DFT results

Calculations on the (100) monoclinic ordered MnSi0.5Ge0.5 surface (space group No. 4) (t_film = 13.7 Å) with PET-OMat-S (machine-learned potential) yield a surface energy γ of 1.4 J/m^2.
With PBE0@PBE, we obtain for the (010) surface of Ge2N2O (space group Cmc21) (11.6 Å film) an electron affinity (EA) of 4.1 eV.
Calculations on a Bi atom occupying a Hf lattice site (site 2 of 3) in triclinic HfTaCN (space group No. 1) (substitution level 1/6) with r2SCAN+SOC yield a density of states within about 0.4 eV of the Fermi energy of 0.268 states/eV per atom.
Measurements on Cs2SnCl6 (Fm-3m) find a volume of 30.78 Å³/atom (diffraction). Calculations on tetragonal Cs2SnCl6 (space group No. 139) with DFT-r2SCAN yield a volume per atom of 32 Å³ per atom.
Calculations on wolframite-type ScTaO4 (space group No. 13) with r2SCAN+rVV10 (remark: doubtful: it includes the strain energy of another functional's geometry) yield a formation energy of -3.6 eV/atom.
With PBE+D3(BJ), we obtain for the (100) tetragonal Be2Cd3S4Te surface (space group No. 119) (t_film = 7.7 Å) (remark: doubtful: it includes the strain energy of another functional's geometry) a surface energy γ of 0.5 J/m^2.
With DFT-PBE, we obtain for orthorhombic KRbPd3Te4 (space group No. 43) a mh* (harmonic average over directions) of 0.724 m_e and an energy relative to the composition-weighted average of Rb2Pd3Te4 and K2Pd3Te4 in their Fddd forms of 1.217 meV atom⁻¹.
Calculations on hexagonal MoN (space group No. 194) with DFT-r2SCAN yield a unit-cell parameter a of 2.845 Å and a unit-cell parameter c of 11.39 Å.
With DFT-r2SCAN, we obtain for a Se atom occupying a Sb lattice site (next to 1 Al and 3 Ga) in trigonal Ga2AlPSb2 (space group No. 156) (substitution level 1/8) a unit-cell parameter a of 4.205 Å, a unit-cell parameter c of 10.19 Å, a mean distance between the dopant and its 4 nearest neighbours of 2.595 Å and a volume change per atom of -0.614 %.
With HSE06@PBE, we obtain for a sheet of SnZnSSe (space group R3m) (1 layer) a computed minimum direct energy gap of 2.803 eV.
Calculations on the (110) ThSi2-type BaGe2 surface (t_film = 5.0 Å) with DFT-PBE yield a density of states within about 0.2 eV of the Fermi energy of 0.250 states/eV per atom.
With PET-OMAD-S (machine-learned potential), we obtain for SnSiC2 (space group P-4m2) a volume per atom of 13 Å³ per atom.
With DFT-HSE06, we obtain for rhombohedral Ga4Al3As7 (space group No. 160) a computed widest gap in the density of states around EF of 1.725 eV and a computed E_LUMO − E_HOMO of 1.725 eV.
Calculations on an In atom occupying a Sn lattice site (next to 4 Ge) in trigonal Sn2SiGe3 (space group No. 156) (substitution level 1/8) with DFT-PBE yield a substitution energy E_sub of 0.2 eV.
Calculations on the (11-20) hexagonal WSiC2 surface (space group No. 186) (t_film = 7.7 Å) with PET-MAD-S 1.6 (machine-learned potential) yield a surface energy γ of 2.3 J/m^2.
With DFT-PBEsol, we obtain for a neutral vacancy on the O sublattice (site 2 of 3) in orthorhombic tridymite (SiO2) (space group No. 20) (O-rich environment, 36 atoms per supercell) (remark: doubtful) a ΔEf of 5.0 eV.
With DFT (LDA), we obtain for the (11-20) rhombohedral Ga2NAs surface (space group No. 160) (t_film = 5.4 Å) (remark: doubtful: it includes the strain energy of another functional's geometry) a surface energy γ of 0.7 J/m^2.
With DFT (LDA), we obtain for the (100) surface of Hf3Si2 (space group P4/mbm) (10.5 Å film) an E_vac − EF of 4.1 eV.
With DFT-PBE, we obtain for the (001) orthorhombic LiMgN surface (t_film = 10.0 Å) an IP of 2.9 eV.
With DFT (LDA), we obtain for monoclinic V3IrO8 (space group No. 10) a mean nearest-neighbour (NN) distance of vanadium for a coordination number of 6 of 1.896 Å.
With DFT (LDA), we obtain for a Mo atom occupying a Nb lattice site in trigonal NbWS3Se (space group No. 156) (substitution level 1/4) (remark: doubtful) a density of states within about 0.4 eV of the Fermi energy of 0.328 states/eV per atom.
With DFT-PBE, we obtain for a Si atom occupying a Ge lattice site in cubic ordered Ta3Sn0.5Ge0.5 (space group No. 200) (substitution level 1/4) (remark: doubtful) a density of states within about 0.4 eV of the Fermi energy of 0.877 states/eV per atom.
Calculations on a neutral vacancy on the C sublattice in orthorhombic NbWCN (space group No. 25) (32-atom supercell) with DFT-r2SCAN yield a density of states within about 0.4 eV of the Fermi energy of 0.203 states/eV per atom.
Calculations on a freestanding sheet of trigonal BiTeI (space group No. 156) (layer count 1) with DFT (LDA) (remark: doubtful) yield an electron affinity (EA) of 4.5 eV.
With WC, we obtain for C40 NbSi2 a density of states within about 0.4 eV of the Fermi energy of 0.323 states/eV per atom.
Calculations on the (110) cubic CaHfIrZn surface (space group No. 216) (t_film = 9.4 Å) with DFT-PBEsol yield a surface energy γ of 0.9 J/m^2.
With DFT-PBEsol, we obtain for the (100) monoclinic Sc2AlN3 surface (space group No. 12) (t_film = 9.2 Å) an IP of 4.1 eV.
Calculations on a freestanding sheet of trigonal PtS2 (space group No. 164) (layer count 1) with DFT-r2SCAN yield an average electron effective mass of 0.39 m_e.
Experiment gives C (P63/mmc) a work function of 4.8 eV (film, 7 layers, Kelvin probe force microscopy in ultra-high vacuum). Calculations on a sheet of graphite (C) (space group P63/mmc) (1 layer) with DFT-r2SCAN yield an E_vac − EF of 4.3 eV.
As measured, InSe (R3m) has a band gap of 1.26 eV (300 K, Photoluminescence). Calculations on rhombohedral InSe with PBE0@PBE yield a computed Eg of 1.4 eV.
Calculations on a freestanding sheet of monoclinic TiSn4S10 (space group No. 12) (layer count 1) with LAK yield an electron affinity (EA) of 5.7 eV.
Calculations on a neutral Na interstitial in Na4SeSO8 (space group F222) (28-atom cell) with DFT-PBEsol yield a total magnetic moment per cell of 1 μB and a highest spin moment of any atom of 0.264 μB.